First-principles data

According to PBE, K3NaCr2O8 (space group P-3m1) (-1% uniaxial strain along [0001]) has a volume per atom of 16.6 Å3/atom. When unstrained K3NaCr2O8 (P-3m1) is measured, the volume is 15.96 Å³/atom (diffraction).

At the optB86b-vdW level, 1T-NbTe2 (space group P-3m1) (remark: doubtful: it includes the strain energy of another functional's geometry) shows a formation energy from the elements of -0.42 eV per atom.

At the PBE0@PBE level, CdZn3SSe3 (space group R3m) (-1% uniaxial strain along [1-100]) shows a calculated band gap of 2.79 eV.

According to MACE-MPA-0 (machine-learned potential), Na2PbO2 (space group C2/c) has a volume per atom of 20.4 Å3/atom.

At the PET-OMAD-S (machine-learned potential) level, ordered Mg0.5Cd0.5Te (space group P-4m2) shows a formation energy from the elements of -0.60 eV per atom.

At the HSE06 level, ordered Sc0.5In0.5N (space group P4/mmm) (-1% strain applied along the [100] axis) shows a calculated band gap of 1.67 eV.

According to revTPSS, NbReS2Se2 (space group P-6m2) has a DOS near E_F (about ±0.2 eV) of 0.669 states/eV per atom, a spin polarization near E_F of 21.22 % and a maximum local spin moment of 0.399 μ_B.

At the PET-OMat-S (machine-learned potential) level, cubic BP (+3% strain applied along the [111] axis) shows a volume per atom of 12.0 Å3/atom. In the lab, unstrained BP (F-43m) shows a volume of 11.77 Å³/atom (diffraction).

At the PBEsol level, Mg2InAl3O8 (space group Cm) (-1.6% biaxial strain in the (100) plane) shows a volume per atom of 10.3 Å3/atom.

At the PBEsol level, TaAl2 (space group P6222) (12 GPa) shows a volume change of -7.355 %.

According to HSEsol, B2AsSb (space group R3m) (-1% strain applied along the [0001] axis) has a calculated band gap of 1.27 eV.

At the PET-OMAD-S (machine-learned potential) level, HfTlAlP2 (space group P-4m2) (remark: without LO-TO splitting) shows a highest-frequency Γ mode without LO–TO splitting of 315 1/cm.